Computed values

ordered CuIn0.5Ga0.5O2 (P-3m1, #164) by PBEsol => c33 413.8 GPa, c44 23.29 GPa, Poisson's ratio ν_H in the Hill approximation 0.363, polycrystalline longitudinal sound velocity 5.676 km/s, isotropic aggregate V_S 2.632 km/s, Debye temperature (elastic) 382.8 K
Nb2Ta2HfN5 (I4mm, #107) by SevenNet-0 (machine-learned potential) => modulus of rigidity (Hill average) 106.7 GPa, E_VRH 287.8 GPa, c11 444.2 GPa, c12 290.5 GPa, c13 226.8 GPa, c33 480.5 GPa
GaIn5S6, ultrathin sheet by PBE (remark: doubtful) => E_vac − E_VBM 6.43 eV
TiO2 (Fd-3m) by LDA (remark: without LO-TO splitting) => highest-frequency Γ mode without LO–TO splitting 1011 cm^-1 [observed: TiO2 (rutile, P42/mnm): highest zone-centre phonon = 826 cm⁻¹ (Raman-active B2g mode)]
ZrSe2, ultrathin sheet by rVV10 => electron affinity (EA) 5.16 eV
ordered In0.75Al0.25As (R3m, #160) by WC => formation energy from the elements -0.25 eV per atom
rock salt TaC, -1% uniaxial strain along [111] by PBE => N(E) within ~0.2 eV of E_F 0.318 states/eV per atom, mean magnitude of the group velocity on the Fermi surface 9.451 10⁵ m/s, elastic strain energy 1.460 meV per atom, axial stress under uniaxial loading (tensile positive) -4.180 GPa
Na2O (Pn-3m, #224) by PBEsol0 => calculated minimum direct energy gap 2.512 eV
Bi2FeAlO6 (R3), -1.2% uniaxial strain along [1-100] by SevenNet-0 (machine-learned potential) (remark: not the ground state) => elastic strain energy 0.769 meV per atom, axial stress under uniaxial loading (tensile positive) -1.732 GPa
HfTa5C6 (P-3m1, #164) by WC (remark: doubtful: it includes the strain energy of another functional's geometry) => formation energy from the elements -0.74 eV per atom
WMoSe4 (P-6m2) by r2SCAN => calculated E_g 1.00 eV [observed: Mo0.5W0.5Se2 (monolayer, P63/mmc): optical gap = 1.57 eV (monolayer, 300 K, photoluminescence)]
PbZrO3 (Amm2), -0.8% uniaxial strain along [100] by r2SCAN => directional harmonic mean hole mass ⟨1/m_h*⟩⁻¹ 0.612 m₀
ordered TlCuCl1.5Br1.5 (Cm, #8) by PBEsol => mass density 5.989 g/cc, average distance from each atom to its closest neighbor 2.518 Å, unit-cell edge length a 11.75 Å, cell length b 6.774 Å, lattice parameter c 6.165 Å, conventional unit cell angle β 94.71 degrees
Se (P3121, #152) by PBE (remark: doubtful: it relaxed to a cell whose proportions differ from the given one's by over 8%) => volume 29.6 Å3/atom [observed: volume = 26.10 Å³/atom (diffraction)]
CsCl-type InPd, at 7.5 GPa by rSCAN => volume 16.7 Å3/atom
Sn2CO6 (C222, #21) by r2SCAN+D3(BJ) (remark: doubtful: it includes the strain energy of another functional's geometry) => formation energy from the elements -1.21 eV per atom